Formula  Space group  Case  experiment  Functional  Result
KAu3Hf2O6  C2/m  -  -  r2SCAN  E_form -2.09 eV/atom
FeAl (iron monoaluminide)  R-3m  hydrogen interstitial  -  r2SCAN  H–host binding energy for a single guest atom -0.41 eV; change in cell volume induced by one extra hydrogen atom 1.0 Å^3; change in the cell's net magnetic moment due to a single hydrogen interstitial -0.90 μB; loss of net moment upon insertion of a single hydrogen atom 0.90 μB
β-hafnium nitride bromide(0001)  -  -  -  band alignment in G0W0 (on r2SCAN's bands)  E_vac − E_VBM at the G0W0 level 7.22 eV; G0W0 electron affinity 4.07 eV
PaP2 (protactinium diphosphide)  P4/nmm  (001)-oriented surface  -  r2SCAN  surface energy 0.80 J/m^2
Al3SbTe6  P-31c  -  -  r2SCAN+rVV10  shear elastic modulus 7 GPa; Young modulus 18 GPa
Rb2In3Re5O20  C2  -  -  r2SCAN  atomic volume 18.2 Å^3/atom
CsAgHfTe2S(11-1)  P2_1/m  -  -  r2SCAN+rVV10  surface energy 0.43 J/m^2
PbAl2S3  P-3m1  compare: mixture  -  BEEF-vdW  formation energy calculated with the BEEF-vdW functional -0.868 eV/atom; BEEF-vdW ensemble standard deviation of the formation energy 0.160 eV/atom; spread in the energy relative to the mixture of competing phases 19 meV atom⁻¹; fraction of the ensemble in which it is lower in energy than the mixture of competing phases 2 %
Zr2N2Te  I4/mmm  -  -  r2SCAN+rVV10  E_form -1.63 eV/atom
Cu3Tl2Sn  P6/mmm  -  -  r2SCAN  E_form 0.19 eV/atom
Na5WSbSe8  I-4m2  -  -  r2SCAN+rVV10  E_form -0.82 eV/atom
TcSn16Ge8Si7  P-4  -  -  r2SCAN  shear elastic modulus 34 GPa; Young modulus 85 GPa
Al2SiO5  C2/c  -  Al2SiO5 (P-1): volume 9.19 Å³/atom (diffraction)  HSE06  atomic volume 8.4 Å^3/atom
Rb2MgSiTe2Se2  Fmm2  -  -  r2SCAN+rVV10  bulk modulus K 23 GPa
CsAsSeS5  P2_1/m  -  -  r2SCAN+rVV10  E_form -0.38 eV/atom
Ba6Mg23  Fm-3m  -  -  PBEsol  E_form -0.09 eV/atom
LiMg2Pd2  I4/mmm  -  -  r2SCAN  ρ 5.58 g/cm³; energy relative to the most stable decomposition products 97 meV atom⁻¹; cohesive energy Ec 3.12 eV/atom; electronic DOS g(EF) 0.28 per eV per atom
Y2Ga3Al3(BO3)8  P1  -  -  HSE06  calculated band gap with SOC 7.13 eV; ρ 4.20 g/cm³; energy relative to the most stable decomposition products 5 meV atom⁻¹
TiB (titanium monoboride)  Cmmm  -  TiB (Pnma): volume 10.67 Å³/atom (diffraction)  r2SCAN  atomic volume 11.2 Å^3/atom
CaTi2O5  Cmcm  -  -  r2SCAN  atomic volume 12.6 Å^3/atom
CaHgO2  R-3m  -  -  HSEsol  E_form -1.82 eV/atom
Ti6V8O20(BO4)(PO4)  P1  -  -  r2SCAN+U  largest local moment 1.57 μB; saturation magnetisation μ_0M_s 0.00 T; magnetic energy difference ΔE = E_other − EFM (lowest-energy other order) -6 meV per magnetic atom
GdAs31Te16Se32  Cm  -  -  r2SCAN+rVV10  bulk modulus K 27 GPa
Ta5Nb3O20  C2/m  -  -  r2SCAN  net spin moment 0.00 μB/atom